Calculated properties

L12 lanthanum tristannide [Pm-3m, cubic] by DFT-PBEsol -> mean atomic volume 26.5 Å³/atom; vs measured: volume 27.34 Å³/atom (diffraction)
RuNiAl2 [P4/mmm], +2.4% uniaxial strain along [001] by DFT-PBEsol -> mean atomic volume 12.7 Å³/atom
Ti3PtSi4 [Pm, monoclinic] by DFT-PBEsol -> mean atomic volume 14.5 Å³/atom
SrPbHf2O6 [Pmm2, orthorhombic] by DFT-PBEsol -> mean atomic volume 13.9 Å³/atom
Bi6TeSe5 [P3m1, trigonal] by PET-OMat-S+D3(BJ) (machine-learned potential) -> mean atomic volume 30.0 Å³/atom
Pd2GeSi [Pmn21, orthorhombic], -0.75% (001) biaxial strain by MACE-MPA-0 (machine-learned potential) -> mean atomic volume 15.4 Å³/atom
In2PSb [R-3m, rhombohedral] by DFT-PBE -> mean atomic volume 25.0 Å³/atom
Sn3SiGe5C9 [P31m], +2% biaxial strain in the (0001) plane by SevenNet-0 (machine-learned potential) -> mean atomic volume 13.9 Å³/atom
LiMnF3 [P6322, hexagonal] by DFT-PBE (remark: not the ground state) -> mean atomic volume 11.2 Å³/atom
Ta2Re2SeTe7 [P3m1], at 4.5 GPa by rVV10 -> mean atomic volume 24.5 Å³/atom
ZrTi2N3 [Immm, orthorhombic], -3% (001) biaxial strain by DFT (r2SCAN) -> mean atomic volume 10.0 Å³/atom
NaLiTaNbO6 [R3, rhombohedral], -0.8% (0001) biaxial strain by DFT-PBE -> mean atomic volume 11.6 Å³/atom